{"formula": "tetragonal Sr₂Fe₃O₆Te", "sg": "I4/mmm, #139", "xc": "r²SCAN", "maximum atomic magnetic moment μ_max [μB]": 3.47, "μ_0M_s [T]": 0.00, "FM stabilisation energy against the most favourable competing order [meV per magnetic atom]": -479}
{"formula": "ZrCrSi", "sg": "P4/nmm", "xc": "PBE", "maximum atomic magnetic moment μ_max [μB]": 1.70, "μ_0M_s [T]": 0.00, "magnitude of the spin polarisation P at the Fermi energy [%]": 0.0, "FM stabilisation energy against the most favourable competing order [meV per magnetic atom]": -49.6}
{"formula": "wurtzite-stannite Ag₂ZnGeS₄", "xc": "r²SCAN", "density [g/cc]": 4.66, "decomposition energy (negative if stable) [meV atom⁻¹]": 13, "cohesive energy [eV atom⁻¹]": 3.34, "observed": "Ag2ZnGeS4 (tetragonal): density 4.6799 g/cm³ (calculated from X-ray lattice parameters)"}
{"formula": "hexagonal NaMg₂B₂", "sg": "P6₃/mmc, #194", "xc": "r²SCAN", "B0 [GPa]": 57}
{"formula": "stannite Cu₂CdSnTe₄", "xc": "r²SCAN+rVV10", "shear modulus [GPa]": 20, "Young's modulus of elasticity [GPa]": 54}
{"formula": "ThZnBiN", "sg": "P4/nmm", "xc": "r²SCAN", "magnetization M [μB/atom]": 0.0}
{"formula": "cubic KCo₂F₆", "sg": "F4̄3m, #216", "xc": "r²SCAN+U", "volume per atom [Å³ per atom]": 14}
{"formula": "RbFe(SeO4)2", "sg": "P321", "xc": "r²SCAN+U", "density [g/cc]": 3.66}
{"formula": "tetragonal ordered InI₀.₅Br₀.₅", "sg": "P4/mmm, #123", "xc": "PBE", "density [g/cc]": 4.42, "decomposition energy (negative if stable) [meV atom⁻¹]": 23, "cohesive energy [eV atom⁻¹]": 2.39}
{"formula": "SrLaTi2O6", "sg": "Imm2", "xc": "r²SCAN+U", "E_f [eV atom⁻¹]": -3.5}
{"formula": "hexagonal Na₃Li₂Co₃N₃", "sg": "P6̄2m, #189", "xc": "r²SCAN", "B0 [GPa]": 63}
{"formula": "triclinic S₄O₅F₈", "sg": "P1, #1", "xc": "PBE+D3", "density [g/cc]": 2.11}
{"formula": "Cu2O", "sg": "Pn-3m", "xc": "r²SCAN+rVV10", "density [g/cc]": 6.28, "decomposition energy (negative if stable) [meV atom⁻¹]": 49, "cohesive energy [eV atom⁻¹]": 4.19, "observed": "density 6.14 g/cm³ (298 K), cohesive energy 1094.4 kJ/mol (standard enthalpy of atomisation at 298 K)"}
{"formula": "monoclinic Li₂Pt₂S₅", "sg": "C2/m, #12", "xc": "r²SCAN+rVV10", "magnetization M [μB/atom]": 0.0}
{"formula": "monoclinic Tb₂FeSi₂", "sg": "C2/m, #12", "xc": "r²SCAN", "B0 [GPa]": 92}
{"formula": "hexagonal TaVSi", "sg": "P6̄2m, #189", "xc": "r²SCAN", "maximum atomic magnetic moment μ_max [μB]": 1.16, "μ_0M_s [T]": 0.33, "magnitude of the spin polarisation P at the Fermi energy [%]": 23, "FM stabilisation energy against the most favourable competing order [meV per magnetic atom]": 100}
{"formula": "Sr2Co2O5", "sg": "Pnma", "xc": "r²SCAN+U+rVV10", "calculated band-gap energy [eV]": 0.0}
{"formula": "LiMnO(SO4)", "sg": "P-1", "xc": "r²SCAN+U", "E_f [eV atom⁻¹]": -1.9}
{"formula": "LiCuMoO4", "sg": "I-4", "xc": "PBE", "calculated band-gap energy [eV]": 1.0}
{"formula": "monoclinic MgNi₂B₂", "sg": "C2/c, #15", "xc": "r²SCAN", "E_f [eV atom⁻¹]": -0.3}
{"formula": "β-MnO₂", "xc": "r²SCAN+U", "maximum atomic magnetic moment μ_max [μB]": 2.52, "μ_0M_s [T]": 0.00, "FM stabilisation energy against the most favourable competing order [meV per magnetic atom]": -31.1, "observed": "ordered moment 2.34 μB (for Mn)"}
{"formula": "calcite LuBO3", "sg": "R-3c", "xc": "HSE06", "calculated smallest valence-to-conduction band separation at the same k-point [eV]": 7.35}
{"formula": "orthorhombic NaY₂CuGe₂", "sg": "Pmc2₁, #26", "xc": "PBEsol", "E_f [eV atom⁻¹]": -0.5}
{"formula": "orthorhombic LaOSe", "sg": "Cmce, #64", "xc": "a Pourbaix diagram (r²SCAN+rVV10, with tabulated energies of ions and oxides)", "maximum fraction of atoms other than O and H dissolved or released as gas at pH 7 between −0.7 and 0.7 V [%]": 100, "volume of O-bearing solid corrosion products normalised to the parent volume where the parent is least stable in the −0.7 to 0.7 V window at pH 7": 0.0, "largest thermodynamic driving force for aqueous decomposition at pH 7 over the −0.7 to 0.7 V potential window [eV atom⁻¹]": 0.55}